DFT results

When ordered Hg0.5Cd0.5S0.5Se0.5 (space group Pmm2) (on the lattice of HgZnSSe) is calculated with DFT-LDA, the lowest Γ-point phonon frequency excluding acoustic modes (imaginary reported as negative) is -37.26 1/cm. We ran WC on ordered PbS0.5Se0.5 (space group P4/mmm) and found that its calculated direct band gap is 0.193 eV. When PbS0.5Se0.5 (alloy, Fm-3m) is measured, the band gap is 0.33 eV (300 K). When V4CN3 (space group Cmmm) is calculated with DFT-LDA, the θ_D from the mean sound velocity is 899.2 K. We ran GW (G0W0@PBE) on AlInO3 (space group P63/mmc) and found that its calculated VBM–CBM gap is 4.08 eV. We ran GGA-PBE on TaHfN2 (space group P-6m2) and found that its formation enthalpy is -1.36 eV per atom. We ran PW91 on a two-dimensional structure of ordered GaTeCl0.5I0.5 (+0.75% biaxial strain in its plane) (remark: doubtful) and found that its conduction band minimum below the vacuum level is 4.08 eV. When TaNbMoP3 (space group P-6) is calculated with DFT-LDA, the formation enthalpy is -0.98 eV per atom. We ran GGA-PBE on SiC (space group P3m1) (+2% uniaxial strain along [0001]) and found that its m_e* is 0.35 mₑ. When unstrained SiC (alpha, wurtzite, P63mc) is measured, the electron mass is 0.6 m_e (300 K).